| formula | space group | functional | mean atomic volume [Å³ per atom] | experimental value |
|---|---|---|---|---|
| MoTaCSi | R3m | r2SCAN | 13.6 | - |
| CsH2AsO4 | P21 | MACE-MPA-0 (machine-learned potential) | 17.1 | CsH2AsO4 (Fdd2): volume = 15.72 Å³/atom (diffraction) |
| Co3RuSiGe | Pm | SevenNet-0 (machine-learned potential) | 12.0 | - |
| Ba2YV3O8 | Cmmm | PBE+U | 13.6 | - |